GGA-PBE predicts that TlCo3N in Pm-3m, #221 (spins ferromagnetic) has a cell parameter a of 3.880 Å, a mass density of 11.23 g/cm3 and an average distance from each atom to its closest neighbor of 2.101 Å.
DFT-LDA gives Pb3La5Br in P6_3/mcm, #193 (on the lattice of La5Pb3Cl) a N(E) within ~0.4 eV of E_F of 0.811 states/eV per atom.
GGA-PBE predicts that Ga3AlSc2N6 in Cm, #8 (remark: doubtful) has a hole effective mass (harmonic mean over directions) of 0.549 m₀.
DFT-LDA predicts that a 2D slab of AlI3 has an IP of 6.17 eV.
GFN1-xTB (tight binding) predicts that ordered Sn0.125Si0.875 in P3m1, #156 (-1% biaxial strain in the (0001) plane) has a calculated bandgap energy of 0.00 eV.
WC predicts that bcc Mo has a N(E) within ~0.2 eV of E_F of 0.623 states/eV per atom and an average band velocity magnitude at E_F of 7.966 10⁵ m/s.
GGA-PBE gives La4AgGaO8 in C2/m a calculated bandgap energy of 1.62 eV.
GGA-PBEsol predicts that ZrGeSi2S8 in I-4, #82 has an E_form of -0.58 eV per atom.
GGA-PBE gives YScGaN3 in Imm2 a volume per atom of 12.2 Å³ per atom.
RPBE predicts that In2Sc2YN5 in R3m, #160 has a calculated bandgap energy of 1.30 eV.
GGA-PBEsol predicts that Hg3Cd2ZnS3Te3 in Cm, #8 has a volume per atom of 28.5 Å³ per atom.
GGA-PBE gives Co3Te4 in Fd-3m, #227 a maximum atom-resolved spin moment of 0.000 μ_B.
PET-MAD-S 1.6 (machine-learned potential) predicts that AlInPSb in Pmm2, #25 has a Debye temperature from elastic constants of 275.3 K.
HSE06@PBE gives PbZnSe2 in R3m a calculated direct band gap of 1.912 eV.
r²SCAN predicts that LuInSi2O7 in C2 has a volume per atom of 12.3 Å³ per atom.
MACE-MPA-0 (machine-learned potential) gives CrNaSe2 in R-3m, #166 (-1.5% uniaxial strain along [1-100]) a volume per atom of 21.1 Å³ per atom. In the lab, unstrained CrNaSe2 (R-3m) shows a volume of 20.50 Å³/atom (300 K, diffraction).
BLYP predicts that Hf2Si3C5 in P3m1, #156 has a calculated bandgap energy of 1.35 eV.
PBE+U predicts that HfCoKF7 in Cmcm, #63 has a maximum atom-resolved spin moment of 2.800 μ_B.
PET-OMAD-S (machine-learned potential) predicts that BiSn5Cu3Au3 in P3m1, #156 (+0.8% biaxial strain in the (0001) plane) has an energy relative to the unstrained structure of 1.107 meV atom⁻¹ and an average in-plane stress (tensile positive) of 1.063 GPa.
r²SCAN gives Ba2Sb2O5 in P2_1/c, #14 (+2% biaxial strain in the (001) plane) a cell parameter a of 7.354 Å, a unit-cell edge length b of 7.728 Å, a unit cell dimension c of 5.847 Å, a mass density of 6.007 g/cm3, an average distance from each atom to its closest neighbor of 2.147 Å and a distance from antimony to the closest atom in its first coordination shell of 1.966 Å.
r²SCAN gives zinc-blende ZnTe a volume per atom of 28.2 Å³ per atom. In the lab, it shows a volume of 28.08 Å³/atom (diffraction).
HSE predicts that MnCd2MgS4 in Pm, #6 (+5.4% shear strain between [100] and [001]) has a maximum atom-resolved spin moment of 4.461 μ_B.
GGA-PBE gives Fe2CoPd in P4/mmm a DOS(E_F) of 0.999 states/eV per atom, a spin polarization P close to the Fermi level of -69.44 % and a maximum atom-resolved spin moment of 2.791 μ_B.
DFT-LDA predicts that SnNbBa2O6 in P4/mmm, #123 (+1.5% biaxial strain in the (001) plane) has a calculated bandgap energy of 0.00 eV.
GGA-PBE gives Y2GeSiO7 in Cm, #8 (+1.5% uniaxial strain along [001], other dimensions held) (remark: doubtful) a hole effective mass (harmonic mean over directions) of 3.485 m₀.
GGA-PBE gives vacancy-ordered double perovskite WRb2Cl6 a compression modulus of 10 GPa.
PBE0 predicts that tetragonal Cu2S (-1% uniaxial strain along [110]) has a calculated direct band gap of 2.583 eV. As measured, Cu2S (γ) has a smallest direct gap of 1.7 eV (film, 300 K, transmission and reflection).
GFN1-xTB (tight binding) gives Ti3GeO8 in Cm (-3% biaxial strain in the (100) plane) an energy relative to the unstrained structure of -5.171 meV atom⁻¹ and an average in-plane stress (tensile positive) of -1.423 GPa.
PET-OMat-S (machine-learned potential) gives MnKH3 in Pm-3m, #221 a volume per atom of 12.0 Å³ per atom.
RPBE predicts that Rb4PCl in P-6m2, #187 (remark: doubtful: it includes the strain energy of another functional's geometry) has an E_form of -0.59 eV per atom.
GGA-PBEsol gives AlGa2NAs2 in Imm2, #44 a mass density of 5.081 g/cm3, an average distance from each atom to its closest neighbor of 2.214 Å, a cell parameter a of 3.704 Å, a unit-cell edge length b of 3.780 Å, a unit cell dimension c of 15.42 Å and a ⟨d_NN⟩ (As site, 4-fold coordination) of 2.392 Å.
r²SCAN predicts that CsW3Cl9 in P-3 (+1.6% biaxial strain in the (0001) plane, other dimensions held) has an energy relative to the unstrained structure of 0.460 meV atom⁻¹ and an average in-plane stress (tensile positive) of 0.378 GPa.